Computed values

1. Al5PAs3Sb (No. 44): DFT (PBEsol) lowest optical phonon at the zone centre (negative if imaginary) 57.85 cm⁻¹
2. MoSi4C5 (No. 156): MACE-MPA-0 (machine-learned potential) volume 11.0 Å³ per atom
3. Heusler Co2MnGa (Fm-3m), +4.5% uniaxial strain along [111], other dimensions held: DFT (PBEsol) calculated band gap 0.00 eV [experiment: unstrained Co2MnGa (Fm-3m): band gap = 0 eV (a metal, no gap)]
4. Sc2Se2Te (No. 71): DFT (PBEsol) volume 25.8 Å³ per atom